Computed values

Pt5Cu4Sb in C2/m, No. 12
functional: a Pourbaix diagram (r2SCAN, with tabulated energies of ions and oxides)
fraction of non-O, non-H atoms dissolved or released as gas at pH 1 and 0.8 V: 40 %
V(O-containing solid products)/V(parent) at pH 1, E = 0.8 V: 0.3
aqueous decomposition free energy ΔG_pbx at 0.8 V and pH 1: 0.47 eV per atom